Computed values

According to N12, AuIrO2 in P63/mmc (remark: without LO-TO splitting) has a highest optical phonon frequency at Γ of 622 1/cm.

At the TASK level, trigonal Zn$_{5}$Hg$_{2}$MgSe$_{8}$ in #156 shows a theoretical band-gap energy of 1.24 eV.

According to DFT-r2SCAN, rhombohedral InHf$_{2}$S in #160 (in the Ti$_{2}$InS lattice) has a room-temperature resistivity of 31.3 uOhm cm.

According to HISS+SOC, monoclinic AlIn$_{3}$As$_{2}$SbP in #8 has a volume per atom of 27.3 Å^3/atom.

At the DFT (LDA) level, Ag5Sn in C2 (-1% biaxial strain in the (100) plane) shows a volume per atom of 16.8 Å^3/atom.

At the DFT-r2SCAN level, rhombohedral Mg$_{2}$SSe in #166 shows a volume per atom of 19.0 Å^3/atom.

According to PET-MAD-S 1.6 (machine-learned potential), orthorhombic Al$_{3}$P$_{2}$As in #44 has a volume per atom of 21.3 Å^3/atom.

According to DFT-PBEsol, RuRh4Al5 in P4/m (remark: without LO-TO splitting) has a highest optical phonon frequency at Γ of 386 1/cm.

According to PET-OMat-S (machine-learned potential), monoclinic Al$_{3}$In$_{3}$As$_{4}$Sb$_{2}$ in #8 has a ΔE$_{f}$ of -0.24 eV per atom.

At the DFT-PBEsol level, tetragonal Ti$_{2}$ZrYP$_{2}$ in #107 shows a volume per atom of 17.1 Å^3/atom.

At the DFT-r2SCAN level, trigonal Zn$_{2}$HgMgTe$_{4}$ in #156 shows an a-axis lattice constant of 4.450 Å, a length of lattice vector c of 14.72 Å, a crystal density of 5.698 g/cc and a mean nearest-neighbour (NN) spacing of 2.697 Å.

At the DFT-r2SCAN level, W3Mo in Cmcm shows an average DOS within approximately ±0.2 eV of the Fermi level of 0.418 states/eV per atom.

At the DFT-PBEsol level, Sc4AsSb2Bi in P2/m shows an average DOS within approximately ±0.2 eV of the Fermi level of 0.194 states/eV per atom, a G$_{VRH}$ of 39.04 GPa, a Hill Young's modulus E$_{H}$ of 99.71 GPa, an isotropic Poisson ratio (VRH) of 0.277, a polycrystalline longitudinal sound velocity of 4.518 km s⁻¹ and a polycrystalline transverse sound velocity of 2.509 km s⁻¹.

According to DFT-r2SCAN, orthorhombic BeCdSSe in #31 has an a-axis lattice constant of 3.852 Å, a cell length b of 6.859 Å, a length of lattice vector c of 6.320 Å, a crystal density of 4.623 g/cc, a mean nearest-neighbour (NN) spacing of 2.239 Å and a min. Be–1NN distance of 2.071 Å.

According to PET-OMat-S (machine-learned potential), In5GaAs2Sb4 in P3m1 has a bulk elastic modulus of 40 GPa.

At the DFT-r2SCAN level, Ca4Bi2O in I4/mmm shows an a-axis lattice constant of 4.734 Å, a length of lattice vector c of 16.52 Å, a crystal density of 5.331 g/cc and a mean nearest-neighbour (NN) spacing of 2.711 Å. Experimentally, Ca4Bi2O (I4/mmm) has a = 4.719 Å.